{"formula": "SiC3", "sg": "Pmm2", "case": "at 8 GPa", "xc": "PBE+D3", "DOS near E_F (about ±0.2 eV) [states/eV per atom]": 0.071}
{"formula": "ordered Zr0.5Ti0.5SeTe", "case": "nanosheet", "xc": "DFT-LDA", "remark": "doubtful", "DOS near E_F (about ±0.2 eV) [states/eV per atom]": 0.292}
{"formula": "La2FeAlO6", "sg": "Fm-3m, cubic", "case": "at a pressure of 12 GPa", "xc": "LAK", "remark": "doubtful: the run may have ended in a false, metastable or unconverged electronic or spin state", "DOS near E_F (about ±0.2 eV) [states/eV per atom]": 0.461, "spin polarization near the Fermi level [%]": -100, "maximum atom-resolved spin moment [μB]": 0.872}
{"formula": "face-centered cubic scandium", "xc": "SCAN", "DOS near E_F (about ±0.2 eV) [states/eV per atom]": 1.923, "mean Fermi velocity ⟨v_F⟩ [10⁵ m/s]": 2.762}
{"formula": "NbMoS4", "sg": "P-6m2, hexagonal", "case": "uniaxial ε_[11-20] = +1.5%, ε_⊥ = 0", "xc": "PBE+D3(BJ)", "DOS near E_F (about ±0.2 eV) [states/eV per atom]": 0.439, "energy relative to the unstrained structure [meV per atom]": 2.216, "uniaxial stress (tension positive) [GPa]": 2.910}
{"formula": "Sr2Fe2OS2F2", "sg": "I4/mmm, tetragonal", "case": "FM ordering", "xc": "GGA-PBEsol", "DOS near E_F (about ±0.2 eV) [states/eV per atom]": 0.441, "spin polarization near the Fermi level [%]": -53.63, "maximum atom-resolved spin moment [μB]": 3.326, "lab value": "Sr2Fe2OS2F2 (I4/mmm): ordered moment 3.3 μB (for Fe, 12 K, neutron powder diffraction)"}
{"formula": "cupric oxide", "sg": "P4_2/mmc, tetragonal", "case": "+1.6% biaxial strain in (001), no Poisson relaxation", "xc": "PBE+D3", "DOS near E_F (about ±0.2 eV) [states/eV per atom]": 0.551, "mean Fermi velocity ⟨v_F⟩ [10⁵ m/s]": 3.001}
{"formula": "HgSnNAs", "sg": "R3m, rhombohedral", "xc": "LAK", "DOS near E_F (about ±0.2 eV) [states/eV per atom]": 0.455, "mean Fermi velocity ⟨v_F⟩ [10⁵ m/s]": 3.940}
{"formula": "Ag2Cu3InSn2", "sg": "Pm", "case": "+4.5% shear strain between [001] and [010]", "xc": "r2SCAN meta-GGA", "DOS near E_F (about ±0.2 eV) [states/eV per atom]": 0.318, "energy relative to the unstrained structure [meV per atom]": 3.152, "shear stress τ [GPa]": 1.197}
{"formula": "ordered TlGaPSb0.5As0.5", "sg": "Pmm2, orthorhombic", "xc": "MS2", "DOS near E_F (about ±0.2 eV) [states/eV per atom]": 0.062}
{"formula": "Hf2Nb2VC5", "sg": "R3m, rhombohedral", "case": "at a pressure of 4.5 GPa", "xc": "SCAN", "DOS near E_F (about ±0.2 eV) [states/eV per atom]": 0.315}
{"formula": "AgB", "sg": "P6_3/mmc, hexagonal", "xc": "r²SCAN+rVV10", "DOS near E_F (about ±0.2 eV) [states/eV per atom]": 0.218, "mean Fermi velocity ⟨v_F⟩ [10⁵ m/s]": 6.310}
{"formula": "La2AlAs3", "sg": "P-6m2, hexagonal", "case": "at a pressure of 0.5 GPa", "xc": "r2SCAN meta-GGA", "DOS near E_F (about ±0.2 eV) [states/eV per atom]": 0.374}
{"formula": "TaWMo2Se8", "case": "nanosheet", "xc": "DFT-LDA", "DOS near E_F (about ±0.2 eV) [states/eV per atom]": 0.472}
{"formula": "Au2CoIn", "sg": "P3m1", "xc": "DFT-LDA", "DOS near E_F (about ±0.2 eV) [states/eV per atom]": 0.929, "mean Fermi velocity ⟨v_F⟩ [10⁵ m/s]": 2.704, "spin polarization near the Fermi level [%]": -62.88, "maximum atom-resolved spin moment [μB]": 1.405}
{"formula": "V2Ir3Cu3", "sg": "P-4m2, tetragonal", "case": "at a pressure of 15 GPa", "xc": "WC", "DOS near E_F (about ±0.2 eV) [states/eV per atom]": 0.946}
{"formula": "CuAl4", "sg": "Ccce, orthorhombic", "case": "lattice parameters set to PtAl4 values", "xc": "vdW-DF", "remark": "doubtful: the k-mesh, or the interpolation on it, may be too coarse", "DOS near E_F (about ±0.2 eV) [states/eV per atom]": 0.355}
{"formula": "ordered PtSi0.25Ge0.75", "sg": "Pm, monoclinic", "case": "+1% biaxial strain in (100), no Poisson relaxation", "xc": "GGA-PBEsol", "DOS near E_F (about ±0.2 eV) [states/eV per atom]": 0.255, "energy relative to the unstrained structure [meV per atom]": 3.412, "direction-averaged in-plane stress σ_ip (positive for tension) [GPa]": 3.531}
{"formula": "TiSSe", "case": "nanosheet", "xc": "PW91", "remark": "doubtful", "DOS near E_F (about ±0.2 eV) [states/eV per atom]": 0.173}
{"formula": "HfNbTi2Si4", "sg": "Pmmm, orthorhombic", "case": "at a pressure of 2.5 GPa", "xc": "GGA-PBEsol", "DOS near E_F (about ±0.2 eV) [states/eV per atom]": 0.551}
{"formula": "ordered W0.25Mo0.75C", "sg": "Imm2, orthorhombic", "case": "applied [001]–[010] shear of +4.5%", "xc": "optB88-vdW", "DOS near E_F (about ±0.2 eV) [states/eV per atom]": 0.202}
{"formula": "HfTiVN3", "sg": "P3m1, trigonal", "xc": "GGA-PBEsol", "remark": "doubtful", "DOS near E_F (about ±0.2 eV) [states/eV per atom]": 0.509}
{"formula": "Ag3In", "sg": "P-6m2, hexagonal", "xc": "GGA-PBEsol", "DOS near E_F (about ±0.2 eV) [states/eV per atom]": 0.242, "mean Fermi velocity ⟨v_F⟩ [10⁵ m/s]": 11.44, "Voigt–Reuss–Hill shear modulus [GPa]": 27.85, "E_VRH [GPa]": 76.23, "second-order elastic constant C11 [GPa]": 124.6, "second-order elastic constant C12 [GPa]": 85.04, "lab value": "Ag3In (alloy, P63/mmc): Young's modulus 82.3 GPa (303 K, nanoindentation)"}
{"formula": "ZrNbCN", "sg": "R3m, rhombohedral", "xc": "GGA-PBEsol", "DOS near E_F (about ±0.2 eV) [states/eV per atom]": 0.330, "mean Fermi velocity ⟨v_F⟩ [10⁵ m/s]": 6.795}
{"formula": "half-Heusler VNiAs", "xc": "GGA-PBE", "DOS near E_F (about ±0.2 eV) [states/eV per atom]": 0.937, "mean Fermi velocity ⟨v_F⟩ [10⁵ m/s]": 1.395, "spin polarization near the Fermi level [%]": 80.54, "maximum atom-resolved spin moment [μB]": 1.657}
{"formula": "Au3Zn", "sg": "Pm-3m, cubic", "case": "lattice parameters set to Au3Cd values", "xc": "optB88-vdW", "DOS near E_F (about ±0.2 eV) [states/eV per atom]": 0.332}
{"formula": "WC-type MoN", "sg": "P-6m2", "xc": "WC", "DOS near E_F (about ±0.2 eV) [states/eV per atom]": 0.556, "mean Fermi velocity ⟨v_F⟩ [10⁵ m/s]": 6.171}
{"formula": "NbWS2Se2", "sg": "P-6m2, hexagonal", "xc": "DFT-LDA", "DOS near E_F (about ±0.2 eV) [states/eV per atom]": 0.475}
{"formula": "tungsten phosphide", "sg": "P-6m2, hexagonal", "xc": "AM05", "DOS near E_F (about ±0.2 eV) [states/eV per atom]": 0.398, "mean Fermi velocity ⟨v_F⟩ [10⁵ m/s]": 6.613}
{"formula": "ReTaAs3", "sg": "Cm, monoclinic", "xc": "GGA-PBE", "DOS near E_F (about ±0.2 eV) [states/eV per atom]": 0.362}
{"formula": "bct Sn", "sg": "I4/mmm", "xc": "WC", "DOS near E_F (about ±0.2 eV) [states/eV per atom]": 0.516, "mean Fermi velocity ⟨v_F⟩ [10⁵ m/s]": 15.42}
{"formula": "ReSTe", "sg": "R3m, rhombohedral", "xc": "SCAN", "DOS near E_F (about ±0.2 eV) [states/eV per atom]": 0.736, "mean Fermi velocity ⟨v_F⟩ [10⁵ m/s]": 3.208}